Computed values

W2MoTc in #225 by PBEsol → atomic volume 15 Å^3/atom
LiCo3Ni4Si14 in #71 by r2SCAN → atomic volume 12 Å^3/atom
hexagonal InGaO3 in #194 by r2SCAN → atomic volume 12 Å^3/atom; vs observed: volume 11.42 Å³/atom (diffraction)
WO3 in #185 by HSE06 → atomic volume 15 Å^3/atom; vs observed: WO3 (P21/c): volume 13.24 Å³/atom (diffraction)
MgAs2Te4 in #166 by r²SCAN+rVV10 → atomic volume 28 Å^3/atom
GaWN3 in Cc by r²SCANh → atomic volume 16 Å^3/atom
TiO in #139 by r²SCAN+U → atomic volume 11 Å^3/atom; vs observed: TiO (Fm-3m): volume 9.11 Å³/atom (diffraction)
BeSi2O5 in #62 by r2SCAN → atomic volume 9 Å^3/atom